Calculations on PbMgGd (I4/mmm) with r2SCAN yield a maximum local moment m_max of 7.22 μ_B, a μ0M of 0.00 T, a magnitude of the spin polarisation P at the Fermi energy of 0.0 % and a ferromagnetic stabilization energy relative to the lowest competing magnetic order of -24.7 meV per magnetic atom.
With LDA, we obtain for Co2Cr3GeN (Fd-3m) a heat of formation of -0.39 eV/atom.
Calculations on AuCu3-type Sn3Gd with r2SCAN yield a shear elastic modulus of 20 GPa and a Young's modulus of 54 GPa.
With PBE, we obtain for InAuPtLu (F-43m) a shear elastic modulus of 24.9 GPa and a Young's modulus of 69 GPa.
Calculations on VOF3 (I-4) with r2SCAN+rVV10 yield a crystal density of 3.31 g/cm^3 and a cohesive energy per atom of 4.97 eV/atom. Measurements on VOF3 (phase not stated) find a density of 2.459 g/cm³ (293 K, pycnometry).
Calculations on Mn2BiSb (P-6m2) with PBE with spin-orbit coupling in second variation yield a MAE per unit volume K (PBE) of 0.33 MJ/m³, a PBE magnetic anisotropy energy (MAE) per magnetic atom of 0.096 meV and a μ_orb(PBE) of the highest-moment atom of 0.063 μ_B.
With r2SCAN, we obtain for NiPd2H (P-3m1) a V/N of 11.0 Å³/atom.
Calculations on BeY2Ca2N4 (P4/nmm) with r2SCAN yield a net spin moment of 0.00 μB/atom.
Calculations on Co3Ti3BP2 (P-62m) with r2SCAN yield a bulk elastic modulus of 210 GPa.
With r2SCAN, we obtain for Y3Co7Ni2 (R3m) a crystal density of 7.61 g/cm^3, a cohesive energy per atom of 4.69 eV/atom and a total density of states (TDOS) at EF of 0.867 per eV per atom.
With r2SCAN, we obtain for Au3RbS2 (P-3m1) a crystal density of 7.26 g/cm^3, an energy relative to competing phases of -11 meV per atom and a cohesive energy per atom of 3.33 eV/atom.
With r2SCAN, we obtain for CoNiSi4 (P4/mmm) a net spin moment of 0.00 μB/atom.
Calculations on CoNi3Be4 (P4/mmm) with PBE yield a crystal density of 6.38 g/cm^3, a cohesive energy per atom of 4.73 eV/atom and a total density of states (TDOS) at EF of 0.23 per eV per atom.
With r2SCAN, we obtain for Au2CsAs (P4/nmm) a V/N of 30.7 Å³/atom.
Calculations on Pa2SrO6 (C2/c) with r2SCAN yield a heat of formation of -3.84 eV/atom.
With r2SCAN+U+rVV10, we obtain for LiFeMoI6 (P312) a calculated energy gap of 2.39 eV.
Calculations on Hf14Sn (R-3) with r2SCAN yield a net spin moment of 0.00 μB/atom.
With r2SCAN, we obtain for Ba5Sn3 (I4/mcm) a net spin moment of 0.00 μB/atom.
Calculations on TlLiF4 (Cmmm) with HSE06 yield a calculated energy gap of 4.36 eV.
Calculations on the (010) surface of Ir5Pd2P3 (Cmcm) with r2SCAN yield a vacuum work function of 4.80 eV.
With HSE06, we obtain for Bi2ZnBa2 (Ibam) a calculated lowest direct bandgap of 0.82 eV.
Calculations on Ag2Se (Cmce) with HSE06 yield a calculated energy gap of 0.00 eV. Experimentally, Ag2Se (P212121) has a band gap of 0.2 eV (polycrystal).
With r2SCAN+U, we obtain for MnKF4 (P21/c) a heat of formation of -2.96 eV/atom.
Calculations on BeH2 (I-4m2) with r2SCAN yield a V/N of 8.6 Å³/atom. As measured, BeH2 (Ibam) has a volume of 8.09 Å³/atom (diffraction).